Calculated properties

According to r2SCAN+D4, TiSBr (Pmmn) has a maximum magnetic moment on an individual atom of 0.53 μ_B, a saturation magnetic polarisation Js of 0.00 T, a modulus of the electron spin polarization P(EF) of 0.00 % and an E(lowest non-FM order) − E(FM) of -16 meV per magnetic atom.

According to r2SCAN meta-GGA, Fe8Ir (R-3) has a maximum magnetic moment on an individual atom of 2.86 μ_B, a saturation magnetic polarisation Js of 2.39 T, a modulus of the electron spin polarization P(EF) of 53 % and an E(lowest non-FM order) − E(FM) of 252 meV per magnetic atom.

At the r2SCAN meta-GGA level, cubic Mg₂RuSn (Fm3̄m, cubic) shows a maximum magnetic moment on an individual atom of 0.91 μ_B, a saturation magnetic polarisation Js of 0.00 T, a modulus of the electron spin polarization P(EF) of 0.00 % and an E(lowest non-FM order) − E(FM) of -36 meV per magnetic atom.

According to r2SCAN+U, triclinic ScV₁₅O₂₄ (P1, triclinic) has a maximum magnetic moment on an individual atom of 1.50 μ_B, a saturation magnetic polarisation Js of 0.00 T and an E(lowest non-FM order) − E(FM) of -12 meV per magnetic atom.

At the r2SCAN+U level, trigonal TlFeMo₂O₈ (P3̄, trigonal) shows a maximum magnetic moment on an individual atom of 4.05 μ_B, a saturation magnetic polarisation Js of 0.00 T and an E(lowest non-FM order) − E(FM) of -2 meV per magnetic atom.

At the r2SCAN meta-GGA level, Yb2MgS4 (Fd-3m) (remark: the magnetic order is undecided) shows a maximum magnetic moment on an individual atom of 0.75 μ_B and a saturation magnetic polarisation Js of 0.00 T.

At the r2SCAN meta-GGA level, Mn2Pd5Zn (Pbam) shows a maximum magnetic moment on an individual atom of 4.15 μ_B, a saturation magnetic polarisation Js of 0.89 T, a modulus of the electron spin polarization P(EF) of 8 % and an E(lowest non-FM order) − E(FM) of 44 meV per magnetic atom.

According to r2SCAN+U, monoclinic CuNiV₄O₁₂ (C2, monoclinic) (remark: the magnetic order is undecided) has a maximum magnetic moment on an individual atom of 1.68 μ_B, a saturation magnetic polarisation Js of 0.15 T and an E(lowest non-FM order) − E(FM) of 0.0 meV per magnetic atom.

According to r2SCAN meta-GGA, trigonal Zr₃MnOs₂ (P3̄m1, trigonal) has a maximum magnetic moment on an individual atom of 3.84 μ_B, a saturation magnetic polarisation Js of 0.00 T, a modulus of the electron spin polarization P(EF) of 0.00 % and an E(lowest non-FM order) − E(FM) of -6 meV per magnetic atom.

According to r2SCAN meta-GGA, orthorhombic V₁₂AuGa₃ (Pmmm, orthorhombic) has a maximum magnetic moment on an individual atom of 1.11 μ_B, a saturation magnetic polarisation Js of 0.00 T, a modulus of the electron spin polarization P(EF) of 0.00 % and an E(lowest non-FM order) − E(FM) of -28 meV per magnetic atom.

At the r2SCAN meta-GGA level, orthorhombic Mn₂Co₃Ga (Cmmm, orthorhombic) shows a maximum magnetic moment on an individual atom of 3.30 μ_B, a saturation magnetic polarisation Js of 0.00 T, a modulus of the electron spin polarization P(EF) of 0.00 % and an E(lowest non-FM order) − E(FM) of -9 meV per magnetic atom.

At the r2SCAN meta-GGA level, Hf3Co8Zn (R3m) shows a maximum magnetic moment on an individual atom of 1.53 μ_B, a saturation magnetic polarisation Js of 0.69 T, a modulus of the electron spin polarization P(EF) of 55 % and an E(lowest non-FM order) − E(FM) of 53 meV per magnetic atom.

According to r2SCAN meta-GGA, Mn4RuGe (Cmmm) has a maximum magnetic moment on an individual atom of 3.69 μ_B, a saturation magnetic polarisation Js of 0.00 T, a modulus of the electron spin polarization P(EF) of 0.00 % and an E(lowest non-FM order) − E(FM) of -171 meV per magnetic atom.

According to r2SCAN meta-GGA, triclinic Ce₃CoC₄ (P1̄, triclinic) (remark: the magnetic order is undecided) has a maximum magnetic moment on an individual atom of 0.80 μ_B, a saturation magnetic polarisation Js of 0.00 T, a modulus of the electron spin polarization P(EF) of 0.00 % and an E(lowest non-FM order) − E(FM) of -4 meV per magnetic atom.

According to r2SCAN+U, O3-type sodium ferrite has a maximum magnetic moment on an individual atom of 4.03 μ_B, a saturation magnetic polarisation Js of 0.00 T and an E(lowest non-FM order) − E(FM) of -1 meV per magnetic atom. Measurements on it find a saturation moment per atom of 1.25 μB (in a saturating field, pulsed-field magnetization to 25 T). Measurements on NaFeO2 (β, Pna21) find an ordered moment of 4.2 μB (for Fe, 290 K).

According to r2SCAN meta-GGA, orthorhombic MnNiGe (Pnma) (remark: the magnetic order is undecided) has a maximum magnetic moment on an individual atom of 3.54 μ_B, a saturation magnetic polarisation Js of 0.98 T, a modulus of the electron spin polarization P(EF) of 3 % and an E(lowest non-FM order) − E(FM) of 4 meV per magnetic atom.